PET-OMat-S (machine-learned potential) run on IrNi2 [I4/mmm], Pt substituting for Ni, 1 in 18 finished: substitution energy = -0.1 eV
DFT (LDA) run on CoSe2 [P-3m1] finished: formation energy = -0.4 eV per atom [observed: CoSe2 (Pa-3): formation enthalpy = -92.5 kJ/mol (298.15 K, from cell measurements at 343 to 431 K, electrochemical cell)]
AM05 run on ZnTiF₆ [P3̄1c], neutral titanium monovacancy, simulation box of 48 atoms finished: net spin moment of the cell = 4 μB, largest spin moment on one atom = 0.919 μB
HISS run on LaAgF₄ [P4/mmm], (101) face, t_film = 13.2 Å finished: calculated smallest direct gap = 5.838 eV
DFT-HSE06 run on Ba₂Ag₂AsSb [P6̄m2], neutral arsenic monovacancy, simulation box of 24 atoms finished: calculated gap between filled and empty levels = 0.000 eV
PBEsol+SOC run on Ti₂NbMn₃ [P4/mmm] finished: density of states within about 0.4 eV of the Fermi level = 1.009 states/eV per atom
SOGGA11 run on rock-salt ScSe, nitrogen-for-selenium substitution, site fraction 1/16 finished: density of states within about 0.4 eV of the Fermi level = 0.606 states/eV per atom
DFT-HSE06 run on Mg₄FeRh₅ [P4/mmm], platinum-for-rhodium substitution (site 2 of 3), 20% Pt doping finished: density of states within about 0.4 eV of the Fermi level = 0.302 states/eV per atom, spin polarisation near the Fermi level = -2.80 %, net spin moment of the cell = 4.531 μB, largest spin moment on one atom = 3.736 μB
DD-PBE0 run on 2H-MoTe₂, calcium-for-molybdenum substitution, site fraction 1/8 (remark: doubtful: the moment doesn't fit the electron count, so bands are partly filled on this k-mesh) finished: calculated gap between filled and empty levels = 0.000 eV, net spin moment of the cell = 1.5 μB, largest spin moment on one atom = 0.268 μB
DFT (LDA) run on AgCu₃Al₂ [P3m1], neutral copper monovacancy (site 3 of 3), simulation box of 54 atoms finished: density of states within about 0.4 eV of the Fermi level = 0.300 states/eV per atom
HSE06+D3(BJ) run on P [P3̄m1], free-standing 2D crystal, number of layers: 2 finished: calculated band gap = 1.9 eV [observed: P (Cmce): optical gap = 1.15 eV (nanostructure, 2 layers, 77 K, polarised reflectance)]
HISS run on Zr₃AlC₂ MAX phase, selenium-for-carbon substitution, site fraction 1/12 finished: density of states within about 0.4 eV of the Fermi level = 0.225 states/eV per atom
vdW-DF3-opt1 run on Ba2Sr3Ca4 [C2/m], (001) surface, 8.6 Å film finished: work function = 2.7 eV
DFT-HSE06 run on CaCu₂O₂ [I4₁/amd] finished: calculated widest gap near the Fermi level = 2.877 eV, calculated gap between filled and empty levels = 2.877 eV
DFT-r2SCAN run on Ru2RhAl3 [P4/mmm] finished: lattice constant a = 2.978 Å, lattice constant c = 8.949 Å
HISS run on IrCuO4 [I41md], (110) surface, 6.6 Å film (remark: doubtful) finished: calculated band gap = 0.3 eV